First-principles data

## TaTiZnSi in Fmmm
PBE results
remark: doubtful: it includes the strain energy of another functional's geometry
ΔH_mix relative to Ti2ZnSi (Pmmm) and Ta2ZnSi (Pmmm): -21.15 meV per atom

## HFeSe2 in Pnnm, Mg substituting for Fe, under +0.8% of biaxial strain in the (001) plane (on the ordered crystal's own axes), 25% Mg
PBE results
remark: doubtful: the average over energy may be far from the value at the Fermi level itself, and can even change the other way
density of electronic states g(E) within roughly 0.4 eV on either side of the Fermi level: 0.511 states/eV per atom
near-EF spin polarization: -42.54 %

## (001) C11b TaNi2 surface, 15.6 Å film
PBEsol results
surface energy per unit area: 2.74 J/m2

## ordered In0.5Ga0.5Se in R3m, #160
PBE+D3(BJ) results
atomic volume: 26.7 Å^3/atom

## (10-10) C14 HfAl2 surface, 13.6 Å film
PBEsol results
density of electronic states g(E) within roughly 0.2 eV on either side of the Fermi level: 0.469 states/eV per atom

## CoNiSi4 in Pmmn, (100) surface, 5.7 Å film
LDA results
workfunction: 5.06 eV

## (11-20) wurtzite zinc sulfide surface in P6_3mc, #186, 3.8 Å film
HSE06@PBE results
calculated minimum direct band gap: 4.313 eV
expt.: bulk ZnS (2H, P63mc): band gap 3.91 eV (2 K, gap at Gamma)

## 1T-TiSe2 in P-3m1
SCAN results
density of electronic states g(E) within roughly 0.2 eV on either side of the Fermi level: 0.225 states/eV per atom
Fermi-surface average of vF: 3.228 10⁵ m/s

## HfSnS4 in Imma, (110) surface, 5.1 Å film
HSE06@PBE results
ionization energy: 6.62 eV

## (11-20) β-potassium bismuth sulfide surface, 10.2 Å film
LAK results
electron affinity: 2.95 eV

## A15 Nb3Pb, antimony replacing lead, 1 in 8
PBEsol results
density of electronic states g(E) within roughly 0.4 eV on either side of the Fermi level: 1.117 states/eV per atom

## Ga4N3As in Amm2, #38
LDA results
density of electronic states g(E) within roughly 0.4 eV on either side of the Fermi level: 0.079 states/eV per atom

## (110) L10 AuCu surface in P4/mmm, #123, 16.0 Å film
LDA results
remark: doubtful: it includes the strain energy of another functional's geometry
surface energy per unit area: 1.63 J/m2

## Ga3Al3N5P in P3m1, #156, neutral gallium vacancy (site 1 of 3), 36-atom cell
PBEsol results
density of electronic states g(E) within roughly 0.4 eV on either side of the Fermi level: 0.223 states/eV per atom

## InAlO3 in C2/m, #12, neutral indium on the aluminum site, 30-atom cell
PBEsol results
average outward breathing displacement of the defect's nearest neighbours: 0.224 Å
maximum host-atom displacement: 0.285 Å

## rhombohedral germanium telluride, neutral germanium vacancy, 32-atom cell
PBE results
average outward breathing displacement of the defect's nearest neighbours: 0.024 Å
maximum host-atom displacement: 0.146 Å

## Na2La2Sb2O in Imm2, #44
PBE results
enthalpy of formation: -1.41 eV/atom

## SnGe3TeSe3 in Pm
LDA results
atomic volume: 24.0 Å^3/atom

## (001) Ta2NbC3 surface in Immm, #71, 9.5 Å film
PBE results
workfunction: 4.03 eV

## (001) tetragonal molybdenum disilicide surface, 7.8 Å film
LDA results
density of electronic states g(E) within roughly 0.2 eV on either side of the Fermi level: 0.462 states/eV per atom

## NiFe in R-3m
PBE results
density of electronic states g(E) within roughly 0.4 eV on either side of the Fermi level: 0.983 states/eV per atom
near-EF spin polarization: -50.22 %
largest local spin magnetic moment μ_spin: 2.540 μB
expt.: NiFe (alloy, Fm-3m): ordered moment 2.6 μB (for Fe, neutron diffuse scattering)

## (010) Ga2AlAs3 surface in Imm2, #44, 12.2 Å film
PBE+D3 results
ionization energy: 5.08 eV

## (100) Sr2HfSnO6 surface in I4/m, #87, 5.8 Å film
PBE results
average nearest-neighbor distance: 2.099 Å
film thickness measured between the outermost atomic centers: 4.926 Å
minimum nearest-neighbour distance: 1.920 Å

## TiTaSi4 in Amm2, #38
PBE results
atomic volume: 14.7 Å^3/atom